3C-silicon carbide was studied in QSGW with the vertex, where its E_g (QSGW with vertex corrections) equals 2.78 eV and its lowest direct QP bandgap (QSGW incl. vertex correction) equals 6.12 eV. In the lab, it shows a band gap of 2.2 eV (3C, bulk) and a smallest direct gap of 6.0 eV (cubic, 300 K).
Within QSGW with the vertex, LiTaIrGa [F-43m] is found to have an E_g (QSGW with vertex corrections) of 1.11 eV and a lowest direct QP bandgap (QSGW incl. vertex correction) of 1.79 eV.
Zn2SeS [P-4m2] was studied in QSGW with the vertex, where its E_g (QSGW with vertex corrections) equals 3.34 eV and its lowest direct QP bandgap (QSGW incl. vertex correction) equals 3.34 eV.
Within QSGW with the vertex, WS2 (tungsten disulfide) [P63/mmc] is found to have an E_g (QSGW with vertex corrections) of 1.35 eV and a lowest direct QP bandgap (QSGW incl. vertex correction) of 2.38 eV. In the lab, it shows a band gap of 1.4 eV (2H, bulk, indirect) and a smallest direct gap of 1.97 eV (spectroscopic ellipsometry).
Within QSGW with the vertex, orthorhombic germanium selenide is found to have an E_g (QSGW with vertex corrections) of 1.64 eV and a lowest direct QP bandgap (QSGW incl. vertex correction) of 1.64 eV. Experimentally, it has a band gap of 1.0 eV (single crystal, optical absorption) and a smallest direct gap of 1.21 eV (orthorhombic layered, 300 K, photoreflectance).
Within QSGW with the vertex, ilmenite-type TlSbO3 [R-3] is found to have an E_g (QSGW with vertex corrections) of 4.34 eV and a lowest direct QP bandgap (QSGW incl. vertex correction) of 4.74 eV.
Y2ZnGaSiAsO2 [R3m] was studied in QSGW with the vertex, where its E_g (QSGW with vertex corrections) equals 1.02 eV and its lowest direct QP bandgap (QSGW incl. vertex correction) equals 1.13 eV.
Within QSGW with the vertex, RbBiO2 [C2/c] is found to have an E_g (QSGW with vertex corrections) of 4.30 eV and a lowest direct QP bandgap (QSGW incl. vertex correction) of 4.30 eV.
Li2CdBr4 [Cmmm] was studied in QSGW with the vertex, where its E_g (QSGW with vertex corrections) equals 5.75 eV and its lowest direct QP bandgap (QSGW incl. vertex correction) equals 5.78 eV.
rhombohedral aluminum carbide was studied in QSGW with the vertex, where its E_g (QSGW with vertex corrections) equals 2.64 eV and its lowest direct QP bandgap (QSGW incl. vertex correction) equals 3.35 eV. In the lab, it shows a band gap of 3.0 eV (approximate value).
Within QSGW with the vertex, AgHgZnInSeS3 [P1] is found to have an E_g (QSGW with vertex corrections) of 1.63 eV and a lowest direct QP bandgap (QSGW incl. vertex correction) of 1.63 eV.
Within QSGW with the vertex, HfP2S6 [R3] is found to have an E_g (QSGW with vertex corrections) of 3.46 eV and a lowest direct QP bandgap (QSGW incl. vertex correction) of 3.50 eV.